Calculated properties

| Compound | Space group | Case | Functional | Remark | Result | experimental value |
|---|---|---|---|---|---|---|
| cubic ZnPd₂Cu | Fm3̄m | +1.6% biaxial strain in the (110) plane, other dimensions held | HSE03 | - | electronic DOS in a window of about ±0.2 eV centered on the Fermi energy 0.132 states/eV per atom; E_strain 7.062 meV per atom; avg. in-plane stress (+ = tension) 4.904 GPa | - |
| hexagonal TiNbSnC | P6₃mc | - | PET-MAD-S 1.6 (machine-learned potential) | without LO-TO splitting | highest optical phonon frequency at Γ 582 1/cm | - |
| cubic NaSrZnBi | F4̄3m | - | SevenNet-0 (machine-learned potential) | - | ΔEf -0.42 eV atom⁻¹ | - |
| rhombohedral La₂AsBi | R3̄m | - | r²SCAN | without LO-TO splitting | highest optical phonon frequency at Γ 146 1/cm | - |
| tetragonal Sr₂CaSbBrCl₂ | P4/mmm | - | PBEsol+D3 | - | me* 0.33 m0 | - |
| monoclinic Mg₂NiN₂ | C2/m | +3% biaxial strain in the (001) plane, other dimensions held | r²SCAN | - | electronic DOS in a window of about ±0.2 eV centered on the Fermi energy 0.125 states/eV per atom; E_strain 18.06 meV per atom; avg. in-plane stress (+ = tension) 7.479 GPa | - |
| rhombohedral InGa₂BP₄ | R3m | +1% biaxial strain in the (0001) plane | HISS | - | calculated E_gap 1.22 eV | - |
| Al5Bi2AsSe3 | Pmm2 | - | GGA-PBEsol | - | me* 0.12 m0 | - |
| cubic Ti₂WPt | Fm3̄m | on the lattice of Ti2WCu | r²SCAN | - | electronic DOS in a window of about ±0.2 eV centered on the Fermi energy 0.246 states/eV per atom; free-carrier plasma energy averaged over all directions 2.908 eV; mean ρ0 × λ over crystal directions 27.63 10⁻¹⁶ Ω m² | - |
| tetragonal LiIn₂AsS₂ | I4̄m2 | - | r²SCAN | - | me* 0.14 m0 | - |
| YRuRhAs2 | I-4m2 | - | GGA-PBEsol | - | atomic volume 17.0 A^3/atom | - |
| rock-salt HfN | - | - | optB88-vdW | - | atomic volume 11.6 A^3/atom | volume = 11.53 Å³/atom (diffraction) |
| tetragonal CsRbTe | P4/nmm | +3% biaxial strain in the (001) plane | HSE | - | calculated smallest direct gap 2.593 eV | - |
| SnWMoS6 | Cm | - | rVV10 | - | calculated smallest direct gap 0.315 eV | - |
| rhombohedral F | R3̄m | at 4 GPa | rVV10 | doubtful: two programs disagree under rVV10 | calculated E_gap 1.38 eV | - |
| CaZr2Pd2 | I4/mmm | - | r²SCAN | - | atomic volume 23.2 A^3/atom | - |
| tetragonal Cs₂SeCl₄Br₂ | I4/mmm | - | PET-OMat-S+D3(BJ) (machine-learned potential) | - | atomic volume 32.3 A^3/atom | - |
| tetragonal ZrCo₃Al₂ | P4/mmm | - | HSE | - | ΔEf -0.24 eV atom⁻¹ | - |
| wurtzite GaAs | - | +4.5% shear strain between [0001] and [11-20] | bond-order (force field) | - | frequency of the lowest Γ-point optical mode (negative values denote imaginary frequencies) 92.77 1/cm | - |
| trigonal ordered WVS₀.₅Se₃.₅ | P3m1 | - | HSE | - | calculated E_gap 0.00 eV | - |
| trigonal Rh₂Ga₂Ge | P3̄m1 | - | HSE | - | electronic DOS in a window of about ±0.2 eV centered on the Fermi energy 0.348 states/eV per atom | - |
| hexagonal ZrVB₄ | P6/mmm | 1 + 1 superlattice | GGA-PBEsol | - | atomic volume 8.8 A^3/atom | - |
| cubic Pd₇Li | Fm3̄m | - | optB86b-vdW+SOC | - | electronic DOS in a window of about ±0.2 eV centered on the Fermi energy 1.492 states/eV per atom | - |
| VFeSb | P63/mmc | +3% uniaxial strain along [1-100] | MS-PBEl | - | calculated E_gap 0.00 eV | - |
| CsGaTe2 | C2/c | - | r²SCAN | - | calculated smallest direct gap 1.943 eV | - |
| monoclinic InGaAlP₂As | Cm | - | SevenNet-l3i5+D3(BJ) (machine-learned potential) | - | polycrystalline P-wave velocity 5.162 km/s; polycrystalline shear wave velocity 2.817 km/s; ΘD (elastic) 330.7 K | - |
| tetragonal LaPdGe₂Sn | I4mm | - | r²SCAN | - | calculated density 7.636 g/cm^3; mean nearest-neighbor separation 2.708 Å; unit cell dimension a 4.686 Å; c 10.09 Å; average of the 5 shortest interatomic distances from the Pd site 2.530 Å | - |
| tetragonal In₂SnPb | I4̄m2 | -1% uniaxial strain along [010] | r²SCAN | - | atomic volume 28.0 A^3/atom | - |
| rhombohedral Pb₄SnSe₃Te₂ | R3m | - | HSE | - | ΔEf -0.50 eV atom⁻¹ | - |
| RbKNaTaSe4 | I-4 | - | r²SCAN | doubtful: the cell and its end members may not have kept one structure | energy relative to the composition-weighted average of RbNa₂TaSe₄ and RbK₂TaSe₄ in their I4̄2m forms -4.087 meV per atom | - |
| CsInW2O8 | P-3m1 | -3% biaxial strain in the (10-10) plane, other dimensions held | r²SCAN | - | mean nearest-neighbor separation 1.904 Å; shortest In nearest-neighbour distance 2.109 Å; longest In–neighbour distance in the first coordination sphere 2.120 Å | - |
| orthorhombic Cu₂CdSiSe₄ | Pmn2₁ | +1% uniaxial strain along [100] | HSE | - | calculated E_gap 1.57 eV | - |